Computed values

Formula	Space group	System	Functional	Remark	Highest Γ-point phonon frequency [cm^-1]	lab value
ScInAl₂N₄	I4̄, #82	-1.2% uniaxial strain along [001]	PBEsol	without LO-TO splitting	671	-
pyrite-type PtP₂	Pa3̄, #205	+3% biaxial strain in the (001) plane	PBEsol	without LO-TO splitting	468	-
cubic perovskite CsPbBr₃	-	+3.6% shear strain between [110] and [001]	PET-OMAD-S (machine-learned potential)	without LO-TO splitting	98	-
InAlS3	P63/mmc	-	PBEsol	without LO-TO splitting	450	-
BeZnSeTe	P3m1, #156	-	optB88-vdW	doubtful; without LO-TO splitting	666	-
RbScH₄	I4̄m2, #119	-	MACE-MPA-0+D3(BJ) (machine-learned potential)	without LO-TO splitting	1346	-
cubic double perovskite Ba₂CaMoO₆	-	-1.5% biaxial strain in the (001) plane	PBE	without LO-TO splitting	798	unstrained Ba2CaMoO6 (Fm-3m): highest zone-centre phonon 802 cm⁻¹ (powder, Raman)
CuAu-ordered GaInSb₂	P4̄m2, #115	-	SevenNet-0+D3(BJ) (machine-learned potential)	without LO-TO splitting	184	-
Zn₂SeTe	P3m1, #156	-	AM05	without LO-TO splitting	231	-
W₂SeTe₃	-	2D form, +3% uniaxial strain in its plane, at right angles to a shortest lattice vector	r²SCAN	without LO-TO splitting	263	-
Janus SnSSe	P3m1	-	optB88-vdW	without LO-TO splitting	288	-
HfSiC₂	P3m1, #156	-	SevenNet-0 (machine-learned potential)	without LO-TO splitting	825	-
Li₂PbSi	P6₃/mmc, #194	-	MACE-MPA-0 (machine-learned potential)	without LO-TO splitting	331	-
MnNiS₂	R3̄m, #166	-	MACE-MPA-0 (machine-learned potential)	without LO-TO splitting	243	-
GeSSe	P3m1, #156	-	PET-MAD-S 1.6+D3(BJ) (machine-learned potential)	without LO-TO splitting	364	-
Mg₃P₂	Pn3̄m, #224	-	r²SCAN+D3(BJ)	without LO-TO splitting	398	-